DFT results

cubic ZnTe (space group F-43m), under +3% shear between [001] and [110] by GGA-PBEsol (remark: without LO-TO splitting) -> ω_max(Γ) 188 cm-1 [experimental value: unstrained ZnTe (zinc blende, F-43m): highest zone-centre phonon = 177 cm⁻¹ (single crystal, 300 K, off-resonance Raman)]
orthorhombic Zn3CdS2Se2 (space group Amm2) by GGA-PBEsol -> volume 22.1 A^3/atom
C49 ZrSi2, biaxial ε_∥ = -3%, (001) plane by DFT-LDA -> lowest zone-center optical phonon frequency (negative if imaginary) 163.9 cm-1
cubic Mg2SiS4 (space group Fd-3m) by r2SCAN meta-GGA -> orientationally averaged electronic relative permittivity ε_r,∞ 5.287, long-wavelength refractive index n_∞ averaged over polarisation directions 2.299, optical birefringence (extraordinary minus ordinary) 0.000
Ba3La4O9 (space group R-3) by r2SCAN meta-GGA (remark: without LO-TO splitting) -> ω_max(Γ) 635 cm-1
tetragonal SnInAg (space group P4_2/mmc) by DFT-LDA -> enthalpy of formation 0.00 eV/atom
CaFe2HfO6 (space group R3) by r2SCAN+rVV10 (remark: not the ground state) -> enthalpy of formation -2.61 eV/atom
InN (space group P-6m2) by DFT-LDA -> lowest zone-center optical phonon frequency (negative if imaginary) 207.5 cm-1
CdB2O4 (space group Cccm), -1.6% uniaxial strain along [100] by r2SCAN+D3(BJ)-ATM -> computed direct band gap 3.772 eV
Zn2SSe (space group P-4m2) by DFT-LDA -> volume 20.5 A^3/atom
RbAu3Ge (space group R3m) by DFT-LDA -> volume 23.2 A^3/atom
tetragonal Cs2SbOF5 (space group I4mm) by evGW0@r2SCAN -> computed band gap E_g 7.24 eV
monoclinic YP5 (space group P2_1/m), -1.6% axial strain in the [010] direction by r2SCAN meta-GGA (remark: without LO-TO splitting) -> ω_max(Γ) 511 cm-1
hexagonal-diamond Ge by GGA-PBEsol -> volume 22.8 A^3/atom [experimental value: Ge (Fd-3m): volume = 22.64 Å³/atom (298 K, diffraction)]
HfZr3Br8 (space group R3m) by r2SCAN+D3(BJ) -> volume 24.7 A^3/atom
Sc2ZrO (space group Cmmm) by HISS -> volume 17.7 A^3/atom
ScAgSeTe (space group R-3m), at 0.5 GPa by GGA-PBEsol -> volume 23.6 A^3/atom
rhombohedral CuPdSr2 (space group R3m), biaxial ε_∥ = -3%, (11-20) plane by CHGNet 0.3.0 (machine-learned potential) (remark: without LO-TO splitting) -> ω_max(Γ) 163 cm-1
orthorhombic Ga3AsBi2 (space group Cmc2_1) by HSE06 hybrid DFT (remark: doubtful: it includes the strain energy of another functional's geometry) -> enthalpy of formation -0.13 eV/atom
tetragonal Heusler Rh2FeSb by SevenNet-l3i5 (machine-learned potential) -> volume 15.2 A^3/atom
Ti2V3Ni (space group R-3m) by HSE06 hybrid DFT -> volume 13.9 A^3/atom
LiNbO2 (space group P63/mmc), +2.4% biaxial strain in the (11-20) plane by r2SCANh -> computed direct band gap 2.152 eV
orthorhombic Ca4SbCl5 (space group Immm) by BLYP (remark: without LO-TO splitting) -> ω_max(Γ) 232 cm-1
tetragonal Zr2Si (space group I4/mcm) by TM -> near-Fermi-level density of states (DOS, window half-width ≈ 0.4 eV) 0.568 states/eV per atom
tetragonal GeS2 (space group I-42d), -2.4% axial strain in the [110] direction by r2SCAN meta-GGA -> E_strain 1.100 meV per atom, axial stress under uniaxial loading (tensile positive) -0.509 GPa
rhombohedral MgNi2La (space group R-3m) by GGA-PBEsol -> lowest zone-center optical phonon frequency (negative if imaginary) 90.89 cm-1, basal-plane resistivity due to electron-phonon scattering at 300 K 22.19 μΩ-cm, phonon-limited resistivity along the c axis at 300 K 49.97 μΩ-cm, electron-phonon coupling constant λ 0.351, average distance an electron travels between collisions at 300 K 5.368 nm
trigonal GaIn2Te3 (space group P-3m1), biaxial ε_∥ = +1%, (0001) plane by GGA-PBEsol -> volume 27.8 A^3/atom
monoclinic ZnSn2PbS4 (space group Cm), (100) in-plane biaxial strain of +3%, no out-of-plane cell relaxation by r2SCAN meta-GGA -> static ε_r 20.2
orthorhombic Ta2VTiO8 (space group Imm2) by r2SCAN meta-GGA -> mean bond length at the V site for 6-fold coordination 2.052 Å
monoclinic Bi2Rh2SeS (space group P2_1) by PET-OMat-S+D3(BJ) (machine-learned potential) -> Voigt–Reuss–Hill shear modulus 55.62 GPa, E_Hill 144.3 GPa, maximum phonon frequency at Γ (simulation cell) 294.3 cm-1, ΔE_mix vs. P213 RhBiSe and P213 RhBiS 9.350 meV per atom, ν_VRH 0.297, longitudinal wave speed c_L in a polycrystal 4.362 km s⁻¹
solid hydrogen peroxide (HO), under 2 GPa by rVV10 -> lowest zone-center optical phonon frequency (negative if imaginary) 110.8 cm-1
tetragonal TiTa2C3 (space group I4/mmm) by r2SCAN meta-GGA -> lattice parameter a 3.133 Å, lattice parameter c 13.27 Å, volumetric mass density 11.36 g/cm3, average nearest-neighbor distance ⟨d_NN⟩ 2.175 Å